Simulation summary

tetragonal BeTe$_{2}$ [P$\bar{4}$2$_{1}$m, no. 113] by rev-vdW-DF2 -> formation energy per atom -0.17 eV/atom
monoclinic NaClO$_{4}$·H$_{2}$O [C2/c, no. 15] by r2SCAN+rVV10 -> V/N 11.9 Å3/atom [measured: volume = 12.36 Å³/atom (diffraction)]
hexagonal SnCuTi [P6$_{3}$/mmc, no. 194] by DFT-r2SCAN -> calculated density 7.67 g/cm3, energy above the lowest-energy combination of other phases 12 meV/atom, cohesive energy (E$_{coh}$) 4.18 eV/atom, DOS at E$_{F}$ 0.40 per eV per atom
hexagonal BiCd$_{3}$Cs$_{2}$ [P6$_{3}$/mmc, no. 194] by PET-MAD, harmonic (on a structure that the potential relaxed and DFT didn't) -> frequency of the softest zone-centre optic mode with a machine-learning interatomic potential (negative when imaginary) -37 cm⁻¹, highest Γ-point phonon frequency without LO-TO splitting (machine-learning potential) 88 cm⁻¹, MLIP-predicted frequency of the softest cell-doubling mode (negative for an unstable mode) -24 cm⁻¹, most negative phonon frequency (MLIP, 0 if no imaginary modes) -37 cm⁻¹, phonon ω$_{max}$ (MLIP) 95 cm⁻¹
hexagonal AlFe$_{3}$ [P6$_{3}$/mmc, no. 194] by DFT-r2SCAN -> net spin moment 1.83 μB/atom [measured: AlFe3 (Fm-3m): saturation moment per atom = 1.3 μB]
monoclinic V$_{4}$TlO$_{10}$ [C2/m, no. 12] by DFT-r2SCAN -> formation energy per atom -2.40 eV/atom
rhombohedral Be$_{3}$Ir$_{3}$Co [R$\bar{3}$, no. 148] by DFT-r2SCAN -> formation energy per atom -0.43 eV/atom
hexagonal TaCsS$_{3}$ [P6$_{3}$mc, no. 186] by DFT-r2SCAN -> net spin moment 0.00 μB/atom
monoclinic B$_{2}$SO$_{6}$ [C2, no. 5] by DFT-r2SCAN -> formation energy per atom -1.88 eV/atom
tetragonal MnBiBa$_{3}$F$_{5}$ [P4/nmm, no. 129] by r2SCAN+U -> V/N 22.4 Å3/atom
cubic Bi$_{4}$Pt$_{3}$Th$_{3}$ [I$\bar{4}$3d, no. 220] by r2SCAN+rVV10 -> V/N 25.4 Å3/atom
PdSeS [Pc] by vdW-DF3-opt2 -> calculated density 5.91 g/cm3, energy above the lowest-energy combination of other phases 39 meV/atom
cubic GaPdZrLi [F$\bar{4}$3m, no. 216] by DFT-HSE06 -> calculated lowest direct bandgap 1.64 eV, calculated density 7.31 g/cm3
orthorhombic NiScAs [Pnma, no. 62] by DFT-HSE06 -> calculated energy band gap 0.00 eV
rhombohedral CoRe$_{3}$Zr$_{2}$ [R$\bar{3}$m, no. 166] by DFT-r2SCAN -> calculated density 13.33 g/cm3, cohesive energy (E$_{coh}$) 6.82 eV/atom, DOS at E$_{F}$ 0.677 per eV per atom
monoclinic Pt$_{3}$BrCl$_{5}$ [P2$_{1}$, no. 4] by DFT-HSE06 -> calculated lowest direct bandgap 2.46 eV
cubic CoNaRb$_{2}$Cl$_{6}$ [Fm$\bar{3}$m, no. 225] by DFT-PBE -> formation energy per atom -1.42 eV/atom
orthorhombic Cr$_{2}$MoVGe [Amm2, no. 38] by DFT-r2SCAN -> K$_{0}$ 147 GPa
cubic SnZnMg [F$\bar{4}$3m, no. 216] by DFT-r2SCAN -> V/N 21.6 Å3/atom
skutterudite CoSb$_{3}$ by DFT-HSE06 -> calculated lowest direct bandgap 0.79 eV [measured: band gap = 0.23 eV (skutterudite)]
trigonal Bi$_{2}$YLi$_{3}$ [P$\bar{3}$m1, no. 164] by DFT-HSE06 -> calculated energy band gap 0.06 eV
CaMnGe [P4/nmm] by r2SCAN+rVV10 -> net spin moment 0.00 μB/atom
hexagonal Co$_{3}$Lu$_{2}$Si [P6$_{3}$/mmc, no. 194] by DFT-r2SCAN -> largest local moment 1.46 μ_B, spontaneous magnetization 0.00 T, magnitude of the spin polarization at the Fermi level 0.0 %, energy gain of the FM state over the most stable alternative spin configuration -5 meV per magnetic atom
Ruddlesden-Popper TiSr$_{2}$O$_{4}$ by DFT-r2SCAN -> net spin moment 0.00 μB/atom